When SrRbSb [P4/nmm, no. 129] is calculated with r2SCAN meta-GGA, the enthalpy of formation is -0.96 eV/atom.
When ordered Si0.5Ge0.5 [P4322, no. 95] (under uniaxial strain of +2.4% in the [001] direction) is calculated with PBEsol on HSE06 bands + SOC (remark: doubtful), the isotropically averaged electron mobility μe at 300 K is 843.8 cm2/V·s, the electron mobility parallel to the applied stress at 300 K is 1285 cm2/V·s, the average electron mobility perpendicular to the stress at 300 K is 623.4 cm2/V·s, the directionally averaged hole mobility at 300 K is 2373 cm2/V·s, the hole mobility parallel to the applied stress at 300 K is 1903 cm2/V·s and the average hole mobility perpendicular to the stress at 300 K is 2608 cm2/V·s.
We ran SCAN on CuNi2Ta [Pmmm, no. 47] and found that its average DOS within approximately ±0.2 eV of the Fermi level is 0.686 states/eV per atom and its average Fermi velocity is 3.795 10⁵ m/s.
When AuAgIn2O4 [P-6m2] (at 4 GPa) is calculated with DFT (PBEsol), the atomic volume is 14.2 Å³ per atom.
When Mg2Sc2Si2O [I4/mmm] is calculated with r2SCAN meta-GGA, the average DOS within approximately ±0.2 eV of the Fermi level is 0.105 states/eV per atom.
When ZrMgN2 [R-3m, no. 166] ((0001) in-plane biaxial strain of -1%) is calculated with GLLB-SC, the calculated bandgap is 2.45 eV.
We ran revTPSS on Al7MgBa2 [P-4m2, no. 115] (same cell size and shape as Ba2ZnAl7) (remark: doubtful) and found that its average DOS within approximately ±0.2 eV of the Fermi level is 0.271 states/eV per atom.
When PtScMg [P21/m, no. 11] is calculated with r²SCAN+SOC, the calculated bandgap is 0.00 eV.
When AuGaTeSe [I212121] is calculated with HSE06 hybrid DFT, the mh* (harmonic average over directions) is 0.085 m₀.
When VTiB4 [Immm, no. 71] is calculated with HISS, the calculated bandgap is 0.00 eV.
When 3C-SiC is calculated with GFN1-xTB (tight binding), the atomic volume is 11.3 Å³ per atom. When SiC (F-43m) is measured, the volume is 10.35 Å³/atom (diffraction).
We ran DFT (PBEsol) on MoCoNi2Al2 [I4/mmm] and found that its magnetization M is 0.05 Bohr magnetons per atom.
We ran DFT (PBEsol) on chalcopyrite AlAgS2 (at p = 0.5 GPa) (remark: without LO-TO splitting) and found that its highest-frequency Γ mode without LO–TO splitting is 439 cm^-1.
We ran r2SCAN meta-GGA on Zn3S2Se [I-4m2, no. 119] ((100) in-plane biaxial strain of -0.5%) and found that its atomic volume is 20.4 Å³ per atom.
We ran r2SCAN meta-GGA on AlPt [P2/m, no. 10] and found that its average DOS within approximately ±0.4 eV of the Fermi level is 0.320 states/eV per atom and its maximum zone-centre vibrational frequency of the computational cell is 305.1 cm^-1.
We ran DFT-LDA on calcite CaCO3 [R-3c, no. 167] ((10-10) in-plane biaxial strain of +0.75%) and found that its atomic volume is 11.7 Å³ per atom. Experimentally, unstrained CaCO3 (R-3c) has a volume of 12.22 Å³/atom (diffraction).